DFT results

Formula	Symmetry	System	Theory	Remark	Result	observed
HfGeO4	I41/a	-	GLLB-SC	-	computed E_g^dir 7.023 eV	-
Cd1 Ge1 In2 O6	R3, no. 146	-	SevenNet-l3i5 (machine-learned potential)	-	elastic tensor component C44 42.83 GPa; Voigt-Reuss-Hill Poisson ratio ν_VRH 0.341; polycrystalline longitudinal sound velocity 5.639 km s⁻¹; polycrystalline transverse sound velocity 2.773 km s⁻¹; Debye temperature derived from elastic moduli 399.2 K	-
BeMgO2	P3m1	-	DFT (PBE)	doubtful	directional harmonic mean hole mass ⟨1/m_h*⟩⁻¹ 1.244 m_e	-
Ga3 In1 N4	P3m1, no. 156	using the InAl₃N₄ cell parameters	DFT (PBE)	-	CBM effective mass 0.13 m_e	-
Ca1 Cd1 Mg2 Se4	Cm, no. 8	+3% (001) biaxial strain	PBE+D3	-	directional harmonic mean hole mass ⟨1/m_h*⟩⁻¹ 0.718 m_e	-
O3 Si1 Zn1	C2/m, no. 12	-	DFT (PBE)	-	computed electronic band gap 2.94 eV	-
Pb5STe4	I4/mmm	-	DFT (PBEsol)	-	cell parameter a 4.495 Å; unit cell dimension c 31.66 Å; density ρ 8.194 g/cc; mean nearest-neighbour (NN) spacing 3.101 Å; minimum first-shell coordination distance d_min of Te 3.161 Å; maximum distance from Te to its first-shell neighbors 3.302 Å	-
In2 N5 Sc3	R3̄m, no. 166	-	PET-MAD-S 1.6 (machine-learned potential)	without LO-TO splitting	top zone-centre optical mode 683 cm⁻¹	-
Cd1 Mg1	P6̄m2, no. 187	using the CdZn cell parameters	DFT (r2SCAN)	-	computed electronic band gap 0.00 eV	-
Cr2Te3	R-3	+3.6% uniaxial strain along [0001], other dimensions held	DFT (LDA)	-	largest atomic spin magnetic moment 2.584 μB; strain energy per atom 5.912 meV atom⁻¹; applied uniaxial stress (σ > 0 for tension) 2.424 GPa	unstrained Cr2Te3 (trigonal, Cr-deficient NiAs-type, P-31c): ordered moment = 2.6 μB (for Cr, neutron diffraction)
SnPtS4	-	sheet	DFT (PBE)	-	computed electronic band gap 1.26 eV	-
Bi6 Na1 Y1	P4/mmm, no. 123	-	DFT (PBEsol)	-	cell parameter a 4.826 Å; unit cell dimension c 9.978 Å; density ρ 9.759 g/cc; mean nearest-neighbour (NN) spacing 3.412 Å; minimum first-shell coordination distance d_min of Y 3.412 Å; maximum distance from Y to its first-shell neighbors 3.459 Å	-